Crystal & Space group & Case & Method & Remark & Result & lab value \\
\hline
2H-indium(III) arsenide & - & +1% [11-20] uniaxial strain & LDA & without LO-TO splitting & highest optical phonon frequency at Γ 219 cm-1 & InAs (P63mc): highest zone-centre phonon = 217.2 cm⁻¹ (nanostructure, 78 K, Raman scattering) \\
BaSe2SrTe2Ti & No. 4 & - & r2SCAN & - & calculated energy band gap 1.83 eV & - \\
BCZr2 & No. 38 & - & N12 & - & volume 12.3 Å³ per atom & - \\
TiRu2 & Cmcm & - & MACE-MPA-0 (machine-learned potential) & - & volume 14.2 Å³ per atom & - \\